Simulation summary

| formula | symmetry | functional | volume [Å³ per atom] | expt. |
|---|---|---|---|---|
| RbAg3Nb4O12 | C2/m | DFT (r2SCAN) | 15.0 | - |
| ThNiRhH | P-6m2 | DFT (r2SCAN) | 15.2 | - |
| BaCaH4 | Pmc21 | DFT (r2SCAN) | 15.0 | - |
| SnTa2O6 | P-31m | r2SCAN+rVV10 | 13.8 | SnTa2O6 (Cc): volume = 12.85 Å³/atom (diffraction) |
| Zr5Ir3B | P6_3/mcm | DFT (r2SCAN) | 17.7 | - |
| WO2I2 | Imm2 | r2SCAN+D4 | 24.8 | - |
| Yb2CdPb | P4/mmm | BEEF-vdW | 29.4 | - |
| ThPo | Pm-3m | r2SCAN+rVV10 | 30.4 | - |
| SrPtH4 | Immm | DFT (r2SCAN) | 12.3 | - |
| LaPaN2Se | Cm | r2SCAN+rVV10 | 19.4 | - |
| Nb2BeB2 | Cmcm | DFT (r2SCAN) | 10.6 | - |
| Zr3Ge | I-42m | r2SCAN+rVV10 | 20.9 | - |